{"compound": "fluorite-type CoSi2", "space_group": "Fm-3m", "system": "(111) surface, 9.2 Å film", "method": "SevenNet-0 (machine-learned potential)", "E_surf [J/m2]": 0.90}
{"compound": "Sn2GeSe6", "space_group": "C2/m", "method": "PBE+D3(BJ)", "lattice parameter along the a axis [Å]": 13.53, "cell parameter along the b axis [Å]": 3.776, "length of lattice vector c [Å]": 8.849, "theoretical density [g/cm^3]": 5.926, "average nearest-neighbour interatomic distance [Å]": 2.644, "β (conventional cell) [degrees]": 103.7}
{"compound": "orthorhombic ordered Hf₀.₇₅Ti₀.₂₅O₂", "space_group": "Fmm2, #42", "system": "neutral native Ti interstitial (Tiᵢ), 24-atom host supercell, chemical potentials taken from the elemental phases", "method": "DFT (PBE)", "energy of formation [eV]": 1.93}
{"compound": "TiMo3S6Se2", "space_group": "Cm", "method": "PET-MAD-S 1.6+D3(BJ) (machine-learned potential)", "remark": "without LO-TO splitting", "highest phonon wavenumber at q = 0 (without LO–TO splitting) [1/cm]": 411}
{"compound": "monoclinic Li2ZrO3", "space_group": "C2/c", "system": "(010) surface, 9.1 Å film", "method": "BLYP", "electron affinity [eV]": 2.10}
{"compound": "tetragonal ordered Zn₀.₇₅Cd₀.₂₅Se", "space_group": "I-42m, #121", "method": "MACE-MPA-0+D3(BJ) (machine-learned potential)", "remark": "doubtful: the cell and its end members may not have kept one structure", "formation energy referenced to the P4/nmm phases of ZnSe and CdSe [meV/atom]": 19.40}
{"compound": "orthorhombic TiRuSi", "space_group": "Pnma, #62", "method": "DFT (PBE)", "atomic volume [Å^3/atom]": 14.6, "lab value": "TiRuSi (Ima2): volume 14.16 Å³/atom (diffraction)"}
{"compound": "monoclinic ordered In₀.₇₅Ga₀.₂₅Sb₀.₇₅P₀.₂₅", "space_group": "Pm, #6", "method": "MACE-MPA-0 (machine-learned potential)", "heat of formation [eV atom⁻¹]": -0.13}
{"compound": "InGa2Al3Te6", "system": "sheet", "method": "optB86b-vdW", "remark": "doubtful: it includes the strain energy of another functional's geometry", "mixing enthalpy ΔH_mix with respect to GaAlTe₂ and InAlTe₂ in the same 2D structure [meV/atom]": 0.123}
{"compound": "monoclinic ordered SnS₀.₅Se₁.₅", "space_group": "Pm, #6", "system": "nanosheet, 2-layer stack", "method": "PBE0@PBE", "calculated electronic band gap [eV]": 2.00}
{"compound": "rhombohedral ordered YSc₀.₅Al₀.₅N₂", "space_group": "R3m, #160", "system": "neutral vacant Sc site (Va_{Sc}) (site 2 of 2), supercell of 48 atoms", "method": "DFT (PBE)", "average outward relaxation of the first-neighbor shell around the defect [Å]": 0.181, "largest displacement of a host atom [Å]": 0.217}
{"compound": "tetragonal ordered Hf₀.₅Zr₀.₅Si₀.₅Ge₀.₅O₄", "space_group": "I-4m2, #119", "method": "DFT (PBEsol)", "remark": "doubtful: it includes the strain energy of another functional's geometry", "heat of formation [eV atom⁻¹]": -2.93}
{"compound": "WSnO4", "space_group": "Cmmm", "system": "(100) surface, 10.2 Å film", "method": "RPBE", "remark": "doubtful: it includes the strain energy of another functional's geometry", "E_surf [J/m2]": 0.60}
{"compound": "InP", "system": "slab cut parallel to the (110) plane, slab thickness of about 8 Å", "method": "DFT (PBEsol)", "electron affinity [eV]": 4.09}
{"compound": "rhombohedral SiTiN₂", "space_group": "R-3m, #166", "system": "(11-20) surface plane, slab thickness = 5.6 Å", "method": "DFT (PBE)", "average nearest-neighbour interatomic distance [Å]": 1.905, "extent of the slab's atomic coordinates along the surface normal [Å]": 4.239, "separation of the closest pair of atoms [Å]": 1.816}
{"compound": "TiCu", "system": "(100) film, about 8 Å thick, with Ag for the outermost Cu", "method": "DFT (PBE)", "density of electronic states g(E) within roughly 0.2 eV on either side of the Fermi level [states/eV per atom]": 1.095}
{"compound": "GaN", "system": "slab cut parallel to the (110) plane, about 11 Å thick, with boron in place of the outermost gallium", "method": "PBE0@PBE", "calculated minimum vertical band gap [eV]": 3.606}
{"compound": "monoclinic ordered Sn₀.₁₂₅Ge₀.₈₇₅Se₀.₆₂₅Te₀.₃₇₅", "space_group": "Pm, #6", "method": "rev-vdW-DF2", "atomic volume [Å^3/atom]": 25.8}
{"compound": "Ni4CuAl5", "space_group": "P4/m", "system": "neutral Al-on-Ni antisite, 30-atom cell, from the pure elements", "method": "DFT (PBEsol)", "energy of formation [eV]": 1.89}
{"compound": "orthorhombic ordered TaAs₀.₅P₀.₅", "space_group": "Imm2, #44", "system": "(100) surface plane, slab thickness = 10.1 Å", "method": "DFT (PBE)", "average nearest-neighbour interatomic distance [Å]": 2.508, "extent of the slab's atomic coordinates along the surface normal [Å]": 8.888, "separation of the closest pair of atoms [Å]": 2.371}
{"compound": "PbTiO3", "space_group": "P-1", "method": "DFT (PBE)", "calculated max. energy gap near E_F [eV]": 2.376, "calculated HOMO-LUMO gap [eV]": 2.376}
{"compound": "cubic YAl₂", "space_group": "Fd-3m, #227", "method": "r2SCAN meta-GGA", "lattice parameter along the a axis [Å]": 7.855, "lab value": "a = 7.861 Å (Cu2Mg type)"}
{"compound": "tetragonal ordered PdPtSi₀.₅Ge₁.₅", "space_group": "I4mm, #107", "method": "r2SCAN meta-GGA", "density of electronic states g(E) within roughly 0.4 eV on either side of the Fermi level [states/eV per atom]": 0.207, "formation energy referenced to the I4mm phases of Pd₄SiGe₃ and Pt₄SiGe₃ [meV/atom]": 4.178}
{"compound": "LiMoC2", "space_group": "R-3m", "method": "DFT-LDA", "density of electronic states g(E) within roughly 0.2 eV on either side of the Fermi level [states/eV per atom]": 0.362, "average Fermi velocity [10⁵ m/s]": 4.363}